Calculated properties

Formula & Space group & System & Method & Remark & Result & experiment \\
\hline
Ca1 Cu2 Ni1 & R3m, No. 160 & - & DFT-LDA & - & formation energy from the elements -0.1 eV/atom & - \\
ordered Cd0.2Zn0.8S0.2Se0.8 & R3m, No. 160 & - & DFT (r2SCAN) & doubtful: two programs disagree under PBEsol & κ_ph ∥ c at 300 K 4.559 W/(m K) & - \\
wurtzite BP & - & -1.2% uniaxial strain parallel to [0001] & GFN1-xTB (tight binding) & - & volume 12 Å³ per atom & unstrained BP (F-43m): volume = 11.77 Å³/atom (diffraction) \\
Cd1 S1 Se2 Zn2 & Cm, No. 8 & - & DFT (PBEsol) & doubtful & relative permittivity ε_r (electronic contribution, averaged over directions) 7.184; lattice thermal conductivity at 300 K, averaged over x, y and z 8.020 W/(m K); average lattice thermal conductivity of the isotopically pure crystal at 300 K 8.219 W/(m K); long-wavelength refractive index n_∞ averaged over polarisation directions 2.680 & - \\
As1 In1 N2 Ti4 & P-6m2, No. 187 & same cell size and shape as Ti4AuInN2 & DFT (PBEsol) & - & room-temperature resistivity 60 μΩ·cm & - \\
Ag2 Mg2 P4 Sr3 & P-3m1, No. 164 & +2% biaxial strain parallel to (10-10), zero out-of-plane strain & hybrid DFT (HSE06) & - & calculated smallest valence-to-conduction band gap at the same k-point 1.059 eV; strain energy 7.615 meV/atom; average of the two in-plane principal stresses (tension taken as positive) 2.491 GPa & - \\
Al1 Nb1 Ti1 W1 & I4/mmm, No. 139 & - & DFT (r2SCAN) & - & mass density 8.854 g/cm3; mean NN distance 2.765 Å; cell length a 4.640 Å; c lattice constant 12.25 Å; mean Ti–neighbor distance (14 nearest neighbors) 2.964 Å; mean Nb–neighbor distance (14 nearest neighbors) 2.963 Å & - \\
C1 Cs1 F1 O3 Sr1 & P-6m2, No. 187 & under biaxial strain of -0.75% in the (11-20) plane & DFT (r2SCAN) & - & static k value 6 & - \\
K1 Na2 O3 P1 S1 & Cm, No. 8 & - & DFT (PBEsol) & doubtful & hole effective mass m_h* harmonically averaged over directions 3.532 m₀ & - \\
In1 Si5 & P4/mmm, No. 123 & same cell size and shape as InAl5 & optB88-vdW & - & N(E) within ~0.2 eV of E_F 0.485 states/eV per atom & - \\
Pt2 S2 Se4 Ti1 & P3m1, No. 156 & - & GFN1-xTB (tight binding) & doubtful: it relaxed to a cell whose proportions differ from the given one's by over 8% & volume 18 Å³ per atom & - \\
Ag2 Ca1 Ga3 & P6/mmm, No. 191 & - & PET-OMAD-S (machine-learned potential) & - & formation energy from the elements -0.3 eV/atom & - \\
F6 Ni1 Sn1 & R-3, No. 148 & -3% uniaxial strain parallel to [0001] & DFT (PBEsol) & without LO-TO splitting & highest-frequency Γ mode without LO–TO splitting 581 cm^-1 & - \\
Al1 H1 P1 Rb1 & P63mc, No. 186 & - & rev-vdW-DF2 & - & electron effective mass 0.44 m₀ & - \\
Pd1 Ti2 V3 & R-3m, No. 166 & - & TM & - & volume 15 Å³ per atom & - \\
Al1 Rh2 Zn1 & P4/mmm, No. 123 & - & AM05 & - & lowest ω_opt(Γ) (< 0 if imaginary) 144.2 cm^-1 & - \\